Computed values

[DFT-PBEsol] YAu2Ga2 (P4/nmm) (remark: without LO-TO splitting): maximum zone-center phonon frequency (no LO-TO splitting) = 245 cm^-1
[DFT-r2SCAN] MgPdZr (P31m, #157), neutral Pd vacancy (V_Pd) (6-fold site), calculated in a cell of 27 atoms: average nearest-neighbor outward relaxation at the defect site = -0.230 Å, maximum host-atom displacement = 0.317 Å
[HSEsol] BiPd2 (P-62m, #189), (10-10) surface, d_slab = 6.7 Å (remark: doubtful: it includes the strain energy of another functional's geometry): specific surface energy = 1.03 J/m^2
[DFT-r2SCAN] CsMgNaO2 (C2/c, #15), (110) surface, d_slab = 10.0 Å: specific surface energy = 0.46 J/m^2
[DFT-HSE06] AuBr3K (C2/m, #12): electron band mass = 0.36 m0
[DFT-HSE06] GaGeMn (P4/nmm, #129), Pb dopant on a Ga site (Pb_Ga), 1 of 8 replaced (remark: doubtful): total magnetic moment per cell = 31.13 Bohr magnetons
[MACE-MPA-0 (machine-learned potential)] Fe2GePY (I4mm, #107), neutral antisite Fe on the P sublattice (Fe_P), 25-atom cell, μi = μi(pure element): E_form = 2.76 eV
[HSE03] AsB5BiP2Sb (P1, #1): calculated VBM–CBM gap = 1.27 eV
[DFT-r2SCAN] Ba2MgSr (P4/mmm, #123), In dopant on a Mg site (In_Mg), 1 of 8 replaced: unit-cell parameter a = 4.385 Å, unit-cell edge length c = 10.79 Å, mean dopant–neighbour distance over the 8 closest atoms = 3.669 Å, relative variation of the volume per atom = -0.548 %
[DFT-r2SCAN] I4In2Sr (C2/m, #12), (110) surface, d_slab = 13.3 Å: ionisation energy = 5.42 eV
[DFT-PBEsol] ordered Cd0.75Zn0.25O (Pmn21, #31), Bi dopant on a Cd site (Bi_Cd) (site 1 of 2), 1 of 12 replaced: calculated maximum gap around the Fermi energy = 0.792 eV, calculated ε(lowest unoccupied) − ε(highest occupied) = 0.000 eV [experiment: undoped Cd0.75Zn0.25O (alloy, Fm-3m): optical gap = 2.8 eV]
[optB88-vdW] Ge2MgSrZn (I-4m2, #119), neutral Mg vacancy (V_Mg), calculated in a cell of 25 atoms: density of states N(E) averaged over approximately EF ± 0.4 eV = 0.270 states/eV per atom
[DFT-HSE06] Nb2W2Mo3 (C2/m), (001) surface, 21.1 Å film: workfunction = 3.79 eV
[DFT-HSE06] ordered Ba0.5Sr0.5, (10-10)-oriented slab, thickness of about 11 Å, with substitution of the outermost Ba by Ca: calculated VBM–CBM gap = 0.00 eV
[DFT-PBEsol] Ag6Al (R-3, #148), neutral Ag vacancy (V_Ag), aluminum-rich, 28 atoms/cell: E_form = 0.85 eV
[r²SCAN+rVV10] RbCrCl3 (P-1) (remark: not the ground state): highest spin magnetic moment among all atomic sites = 3.582 Bohr magnetons
[DFT-r2SCAN] IrNi2PdSi2 (P4mm, #99), Ge dopant on a Si site (Ge_Si) (next to 1 Ir, 4 Ni and 4 Pd), 1 of 8 replaced: ΔE_sub = 0.80 eV
[MS-PBEl] Al6Cu3Ni (P3m1, #156) (remark: doubtful: it includes the strain energy of another functional's geometry): formation energy from the elements = -0.33 eV/atom
[DFT-r2SCAN] ordered Ba0.25Ca0.75Se (P4/mmm, #123), (110) surface, d_slab = 15.3 Å: specific surface energy = 0.30 J/m^2
[DFT (LDA)] In2Zn4Zr3 (C2/m, #12), (110) surface, d_slab = 7.9 Å (remark: doubtful: it includes the strain energy of another functional's geometry): specific surface energy = 1.84 J/m^2
[DFT-r2SCAN] AuBi2Ca (P4/nmm, #129), neutral antisite Bi on the Au sublattice (Bi_Au), calculated in a cell of 32 atoms: average nearest-neighbor outward relaxation at the defect site = 0.070 Å, maximum host-atom displacement = 0.277 Å
[DFT-r2SCAN] Cu2NiPtSc2Sn2 (P-4m2, #115): density of states N(E) averaged over approximately EF ± 0.4 eV = 0.348 states/eV per atom
[DFT-r2SCAN] N6RuTi3Zr2 (C2/m, #12): min. internuclear distance = 2.050 Å
[DFT-r2SCAN] Nb3Ni2Si4Ta (Cm, #8): avg. distance from Nb to its 15 NNs = 2.909 Å, avg. distance from Ta to its 15 NNs = 2.908 Å
[DFT-PBEsol] CdPbSeSn2Te3 (Pmmm, #47): D_calc = 7.168 g/cm^3, average nearest-neighbour interatomic distance = 2.998 Å, unit-cell parameter a = 4.326 Å, unit-cell parameter b = 6.280 Å, unit-cell edge length c = 8.687 Å, avg. distance from Se to its 6 NNs = 3.018 Å
[DFT-PBEsol] Cl6RbW (R-3m, #166): volume = 27.4 Å³/atom
[DFT-PBEsol] V4Au2CN (P-3m1): volume = 12.0 Å³/atom
[DFT-HSE06] CoHf2Ni6, (001)-oriented slab, thickness ≈ 12 Å, indices referred to the ordered cell, Ru substituted for the outermost Ni: workfunction = 5.14 eV
[DFT-PBEsol] Mn2NiPd (P4/mmm, #123): density of states N(E) averaged over approximately EF ± 0.4 eV = 0.652 states/eV per atom, spin polarization ratio near the Fermi energy = -36.04 %, highest spin magnetic moment among all atomic sites = 3.656 Bohr magnetons, spin-orbit-induced magnetic anisotropy energy (positive for an easy axis) = -0.003 meV atom⁻¹, K_MCA (> 0 for an easy axis) = -0.036 MJ/m³, orbital magnetic moment μL of the most magnetic species = 0.011 Bohr magnetons
[r²SCAN+SOC] Cl6NbRb2 (Fm-3m, #225), S dopant on a Cl site (S_Cl), 1 of 24 replaced: density of states N(E) averaged over approximately EF ± 0.4 eV = 0.676 states/eV per atom
[DFT-r2SCAN] KNa₂CrO₄ (I4̄2m, no. 121), Rb-for-K substitution, 1 in 4: density of states N(E) averaged over approximately EF ± 0.4 eV = 0.218 states/eV per atom, spin polarization ratio near the Fermi energy = 99.90 %, total magnetic moment per cell = 4 Bohr magnetons, highest spin magnetic moment among all atomic sites = 0.827 Bohr magnetons
[rMS-RPBEl] D019 Fe3Ga (P63/mmc, #194): density of states N(E) averaged over approximately EF ± 0.4 eV = 0.630 states/eV per atom, spin polarization ratio near the Fermi energy = -26.69 %, highest spin magnetic moment among all atomic sites = 2.308 Bohr magnetons [experiment: Fe3Ga (Fm-3m): ordered moment = 1.5 μB (for Fe, 298 K, site A)]